Computed values

We ran rev-vdW-DF2 on HfSTe (space group C2/m) and found that its cell volume per atom is 27 Å^3/atom.
We ran DFT (r2SCAN) on Ta2MoWN4 (space group P-6m2) (2 + 2 superlattice) and found that its cell volume per atom is 11 Å^3/atom.
When cubic perovskite BaTiO$_{3}$ is calculated with DFT (LDA), the cell volume per atom is 12 Å^3/atom. As measured, it has a volume of 12.86 Å³/atom (diffraction).
We ran DFT-PBEsol on Mg$_{3}$Sb$_{2}$As$_{2}$P$_{2}$ (space group Cmm2) (periodic 1/1 multilayer) and found that its cell volume per atom is 26 Å^3/atom.
We ran PET-MAD-S 1.6 (machine-learned potential) on ZnTiCSe (space group Pmm2) and found that its cell volume per atom is 17 Å^3/atom.
When Al$_{3}$P$_{2}$As (space group Cm) is calculated with PBEsol+D3, the cell volume per atom is 21 Å^3/atom.
When Mo$_{6}$AlIr (space group Pm$\bar{3}$) (periodic 1/1 multilayer) is calculated with PET-MAD-S 1.6 (machine-learned potential), the cell volume per atom is 15 Å^3/atom.
We ran DFT-PBE on TiPdPtNiSi4 (space group Pm) (2 + 2 superlattice) and found that its cell volume per atom is 15 Å^3/atom.
When HgZnSeS (space group P3m1) (periodic 3/3 multilayer) is calculated with DFT-PBE, the cell volume per atom is 25 Å^3/atom.
We ran PBE+D3(BJ) on WSeS (space group P$\bar{6}$m2) (periodic 4/4 multilayer) and found that its cell volume per atom is 19 Å^3/atom.
We ran PET-OMAD-S (machine-learned potential) on SnPbCSi (space group Pmm2) (periodic 1/1 multilayer) and found that its cell volume per atom is 22 Å^3/atom.
When SnPbSeTe (space group P4/mmm) is calculated with PET-OMat-S (machine-learned potential), the cell volume per atom is 32 Å^3/atom.
When ordered InSb$_{0.5}$As$_{0.5}$ (space group P3m1) (periodic 1/1 multilayer) is calculated with PBE+D3(BJ), the cell volume per atom is 32 Å^3/atom.
We ran DFT-PBE on FeSb$_{2}$ (space group Pnnm) and found that its cell volume per atom is 21 Å^3/atom. Experiment gives it a volume of 20.94 Å³/atom (diffraction).
We ran DFT-PBE on HfTiCN (space group Pm) (periodic 2/2 multilayer) and found that its cell volume per atom is 11 Å^3/atom.
We ran WC on In$_{6}$AsPSb$_{4}$ (space group P3m1) (periodic 1/1 multilayer) and found that its cell volume per atom is 32 Å^3/atom.